Simulation summary

DFT (r2SCAN) run on H₃Hf₃Pr₇Se₁₅ [P6₃/m, No. 176] finished: volume = 22.8 A^3/atom
r²SCAN+rVV10 run on CsCuSe₄Sm₂ [Cmcm, No. 63] finished: volume = 28.0 A^3/atom; vs measured: volume = 27.88 Å³/atom (diffraction)
DFT (r2SCAN) run on O₅Tl₄U [I4/m, No. 87] finished: volume = 19.7 A^3/atom
r²SCAN+rVV10 run on HO₄ScSeY₂ [R3̄m, No. 166] finished: volume = 13.8 A^3/atom
DFT (r2SCAN) run on Pt₂ScY₂ [R3̄, No. 148] finished: volume = 23.0 A^3/atom
r²SCAN+rVV10 run on Ce₂Cl₂F₂O₁₄Y₄Zr₃ [P3̄m1, No. 164] finished: volume = 13.8 A^3/atom
DFT (r2SCAN) run on Ag₃Po₂ [P2₁/m, No. 11] finished: volume = 26.6 A^3/atom
DFT (r2SCAN) run on CsO₂Rh [P6₃/mmc, No. 194] finished: volume = 14.8 A^3/atom